Formula, Symmetry, measured, Theory, Result
monoclinic K2Mn3S4, P2/c, -, r²SCAN, calculated E_g (direct) 2.25 eV
monoclinic CuNi2Cl6, C2/m, -, r2SCAN+rVV10, calculated E_g (direct) 0.49 eV
monoclinic BaCrSe3, P21, -, r2SCAN+rVV10, calculated E_g (direct) 1.07 eV
BaSiB2O6, P21/c, -, r²SCAN, calculated E_g (direct) 5.86 eV
rhombohedral CsTl2O2F3, R-3m, -, HSE, calculated E_g (direct) 1.68 eV
tetragonal TlCuS, P4/nmm, -, HSE, calculated E_g (direct) 1.54 eV; bandgap calculated with spin–orbit coupling (SOC) 0.54 eV
orthorhombic OsAsTe, P21212, -, HSE, calculated E_g (direct) 1.49 eV
HgIBr, Cmc21, "HgIBr (alloy, Cmc21): band gap 2.7 eV (approximate absorption edge from UV-vis diffuse reflectance)", GGA-PBE, calculated E_g (direct) 2.42 eV
rhombohedral PdZrF6, R-3, -, r²SCAN, calculated E_g (direct) 2.59 eV
tetragonal Zr2O3Te, P4/nmm, -, HSE, calculated E_g (direct) 1.81 eV
rhombohedral Sn2Mo3O8, R3m, -, HSE, calculated E_g (direct) 2.18 eV
triclinic NaAgAs2S4, P1, -, HSE, calculated E_g (direct) 2.40 eV
K2Cu3FeS4, P42/nnm, -, r²SCAN, calculated E_g (direct) 1.02 eV
hexagonal Na2CuAs, P63/mmc, -, HSE, calculated E_g (direct) 0.13 eV
trigonal bismuth tellurobromide (BiTeBr), P3m1, "smallest direct gap 0.5 eV (295 K, absorption edge)", HSE, calculated E_g (direct) 1.75 eV
tetragonal lutetium oxychloride (LuOCl), P4/nmm, -, HSE, calculated E_g (direct) 6.15 eV; density ρ 6.68 g/cc; E_hull (compound itself excluded from the hull) 73 meV per atom
Cs2PbF6, P63mc, -, r²SCAN, calculated E_g (direct) 4.57 eV
tetragonal MnVSe2, P4/mmm, -, HSE, calculated E_g (direct) 2.74 eV
Sr2MgBi2, Cmc21, -, HSE, calculated E_g (direct) 1.01 eV
LiV2F6, P42nm, -, PBE+U, calculated E_g (direct) 0.55 eV
tetragonal Tl2Au2HfSe4, P42/nnm, -, HSE, calculated E_g (direct) 1.73 eV
tetragonal bismuth oxybromide, -, "smallest direct gap 3.0 eV (293 K, optical absorption)", HSE, calculated E_g (direct) 3.34 eV
monoclinic As8P8Te4, P21/c, -, r²SCAN, calculated E_g (direct) 1.32 eV
orthorhombic CsMoCl4, Cmcm, -, r2SCAN+U+rVV10, calculated E_g (direct) 2.30 eV
rhombohedral RbBiSe2, R-3m, -, HSE, calculated E_g (direct) 2.12 eV
tavorite-type Fe(SO4)(OH), C2/c, -, r2SCAN+U, calculated E_g (direct) 2.79 eV
orthorhombic scandium oxyiodide (ScOI), Pmmn, -, HSE, calculated E_g (direct) 3.37 eV
high cristobalite (silica), -, "density 2.19 g/cm³ (β-cristobalite); SiO2 (P42/mnm): optical gap 8.75 eV (single crystal, 290 K, optical absorption threshold)", HSE, calculated E_g (direct) 7.17 eV; density ρ 1.97 g/cc; E_hull (compound itself excluded from the hull) 12 meV per atom
monoclinic CuMnF4, P21/c, -, r2SCAN+U, calculated E_g (direct) 1.10 eV
Mn2GeO4, Fddd, -, r2SCAN+U, calculated E_g (direct) 1.99 eV
trigonal silver aluminum sulfide (AgAlS2), P3m1, "AgAlS2 (I-42d): band gap 3.13 eV (single crystal, room-temperature gap)", r²SCAN, calculated E_g (direct) 2.40 eV
monoclinic bismuth dioxide (BiO2), C2/c, optical gap 2.0 eV (at an unstated temperature), HSE, calculated E_g (direct) 2.39 eV